Computed values

AM05 gives monoclinic Fe2MgO3 (space group C2/m, #12) (pressurized to 3 GPa) (remark: not the ground state) a N(E) within ~0.4 eV of EF of 0.725 states/eV per atom and a largest on-site spin moment of 3.349 Bohr magnetons.
rev-vdW-DF2 gives tetragonal Sn2Ru2LaCa (space group P4mm, #99) (+4.5% equibiaxial strain in (001)) a volume per atom of 27 Å³/atom.
r2SCAN predicts that tetragonal ordered Mg0.5Cd0.25Zn0.25O (space group P-4m2, #115) (-0.5% [001] uniaxial strain) has a static relative permittivity of 7.
PBEsol predicts that hexagonal ordered CaSe0.5Te0.5 (space group P-6m2, #187) has a volume per atom of 35 Å³/atom.
r2SCAN predicts that stannite HgCu2GeS4 (-0.75% [110] uniaxial strain) has a lattice constant a of 5.486 Å, a cell length c of 10.55 Å, a density of 5.530 g/cm3, a nearest-neighbor distance averaged over all atoms of 2.302 Å, a smallest first-neighbour distance of copper of 2.296 Å and a longest Cu bond length in the first coordination shell of 2.297 Å. As measured, unstrained HgCu2GeS4 (low-temperature tetragonal, I-42m) has a density of 5.5339 g/cm³ (calculated from X-ray cell). As measured, unstrained HgCu2GeS4 (I-42m) has a = 5.49 Å.
r2SCAN gives orthorhombic InHCl (space group Immm, #71) (using the InHBr cell parameters) (remark: doubtful: it relaxed to a cell whose proportions differ from the given one's by over 8%; without LO-TO splitting) a top zone-centre optical mode of 4422 cm-1.
r2SCAN+D3(BJ) predicts that rhombohedral AgLuSSe (space group R-3m, #166) (+3% biaxial strain parallel to (11-20), zero out-of-plane strain) has a computed lowest direct bandgap of 1.770 eV.
HSE06 predicts that orthorhombic Cu2RuW (space group Ama2, #40) has a computed band-gap energy of 0.0 eV.
HISS gives rhombohedral ordered In0.6Ga0.4As0.2Sb0.8 (space group R3m, #160) (using the In3Al2AsSb4 cell parameters) a computed lowest direct bandgap of 0.390 eV.
HSE06 gives rhombohedral BiEr2Te (space group R-3m, #166) a volume per atom of 30 Å³/atom.
LDA predicts that chalcopyrite zinc germanium diarsenide has a frequency of the lowest Γ-point optical mode (negative values denote imaginary frequencies) of 63.06 cm-1.
r2SCAN+SOC gives MgZr2Al (space group I4/mmm) a volume per atom of 20 Å³/atom.
r2SCAN predicts that monoclinic AlTaSeCl4 (space group C2, #5) (remark: without LO-TO splitting) has a top zone-centre optical mode of 349 cm-1.
HSE06 predicts that Cu2ZnGeSe4 (space group I-4) (on the lattice of Cu2ZnSnSe4) has a computed lowest direct bandgap of 0.861 eV. Experiment gives unstrained Cu2ZnGeSe4 (I-4) a band gap of 1.38 eV (powder, diffuse reflectance).
r2SCAN predicts that tetragonal NiMn2Cr (space group P4/mmm, #123) (-0.75% [100] uniaxial strain) (remark: doubtful) has a N(E) within ~0.2 eV of EF of 0.515 states/eV per atom, an average band velocity magnitude at EF of 3.698 10⁵ m/s, a DOS spin polarization near EF of -14.98 %, a largest on-site spin moment of 3.767 Bohr magnetons, a strain energy of 0.235 meV/atom and a tension-positive uniaxial stress of -0.715 GPa.
PBEsol predicts that rhombohedral barium fluorotitanate (space group R-3m, #166) (+1.2% [11-20] uniaxial strain) has a computed lowest direct bandgap of 4.680 eV.
r2SCAN predicts that monoclinic Cd3BeTe3S (space group Cm, #8) has a harmonic average of the effective mass of holes over crystal directions of 0.279 m_0.
PBEsol gives Mg2Sn2Se3Te (space group Cm) (on the lattice of Mg2Pb2Se3Te) (remark: doubtful) a static relative permittivity of 79.
MACE-MPA-0 (machine-learned potential) gives triclinic Pd2P4S5O7 (space group P1, #1) a volume per atom of 18 Å³/atom.
HISS gives NbTi4Mo (space group P3m1) a N(E) within ~0.2 eV of EF of 0.911 states/eV per atom.
PBEsol predicts that HfCuZn (space group Immm) has a volume per atom of 15 Å³/atom.
MEAM (force field) predicts that L12 PtNi3 (space group Pm-3m) (+1.5% biaxial strain in the (001) plane) has a frequency of the lowest Γ-point optical mode (negative values denote imaginary frequencies) of 152.4 cm-1.
r2SCAN gives cubic Ag3CrS4 (space group P-43m, #215) (using the CrAg3Se4 cell parameters) a frequency of the lowest Γ-point optical mode (negative values denote imaginary frequencies) of 38.54 cm-1.
HSE06 gives HfZrTi2Ge2Si6 (space group C2) a formation energy per atom of -0.5 eV atom⁻¹.
r2SCAN predicts that Cd2SeTe (space group I-42d) has a bulk modulus B0 of 46 GPa.
PET-OMat-S (machine-learned potential) gives rhombohedral ordered PbGe0.5Sn0.5 (space group R-3m, #166) a volume per atom of 37 Å³/atom.
r2SCAN gives Cs2AsOF5 (space group I4mm) a frequency of the lowest Γ-point optical mode (negative values denote imaginary frequencies) of 59.94 cm-1, an average high-frequency dielectric constant of 2.102, a n∞ (orientational average) of 1.450 and a refractive index difference ne − no of 0.006.
HSE06 gives tetragonal SnNBr (space group P4/nmm, #129) (remark: doubtful) a N(E) within ~0.2 eV of EF of 0.301 states/eV per atom.
SCAN predicts that trigonal ordered Ga0.5Al0.5As (space group P3m1, #156) (+0.5% equibiaxial strain in (0001)) has a strain energy of 0.604 meV/atom and a mean in-plane stress σ∥ (positive = tensile) of 0.879 GPa.
optB86b-vdW predicts that orthorhombic AlZn2 (space group Cmmm, #65) has a N(E) within ~0.2 eV of EF of 0.282 states/eV per atom.
PBEsol predicts that tetragonal Cu3MoTi4 (space group P4/mmm, #123) has an elastic constant C13 of 120.0 GPa, an elastic constant C33 of 179.3 GPa, an elastic constant C44 of 50.27 GPa, a largest on-site spin moment of 0.564 Bohr magnetons, an isotropic Poisson ratio (VRH) of 0.362 and a polycrystalline P-wave velocity of 5.498 km s⁻¹.
PBEsol predicts that tetragonal Ga2AgCuSe4 (space group I-4, #82) has a bulk modulus B0 of 65 GPa.